Task: estimate the r²SCAN result for YPt2In3 in P6/mmm.
Answer: V/N 21.2 A^3/atom

In experiments on CsAlSiO4 (Pna21), the bulk modulus is 42 GPa (293 K, synchrotron powder diffraction to 10 GPa).
Q: What does r²SCAN give for CsAlSiO4 in Pna21?
A: The rigidity modulus is 29.1 GPa, the Young's modulus (Y) is 73.6 GPa, the Poisson's ratio is 0.26, the ρ is 3.65 g/cm3, the bulk modulus (K) is 48.8 GPa and the universal elastic anisotropy (AU) is 2.5.